orthorhombic AgCuO (space group Cmme) by PBE+D3 -> theoretical E_g (direct) 0.358 eV
baddeleyite O₂Ti by SCAN -> theoretical E_g (direct) 2.648 eV [experimental value: O2Ti (anatase, I41/amd): smallest direct gap 3.98 eV (experiment quoted from earlier work)]